| Formula | Space group | System | Theory | Remark | Result | lab value |
|---|---|---|---|---|---|---|
| C14H8Se2 | Pbca | - | HSE06+D3 | - | lattice constant a 6.470 Å; lattice constant b 9.151 Å; lattice constant c 19.25 Å; density 1.947 g/cm³; mean distance to the nearest neighbour 1.227 Å; shortest distance from Se to its first shell of neighbours 1.867 Å | a = 6.542, b = 9.1, c = 19.268 Å (293 K, diffraction, on the paper's own axes) |
| SnY3Mg2 | P-3m1 | - | PBEsol | - | bulk modulus 54 GPa | - |
| RbTlCu4Cl4I2 | Pm | - | PET-MAD-S 1.6 (machine-learned potential) | without LO-TO splitting | top optical phonon 239 cm⁻¹ | - |
| Cd4ZnS5 | R3m | +1.6% biaxial strain in the (0001) plane | r2SCAN | - | hole mass (harmonic mean over directions) 0.376 m_e; energy relative to the unstrained cell 3.552 meV/atom; mean in-plane stress, positive in tension 1.601 GPa | - |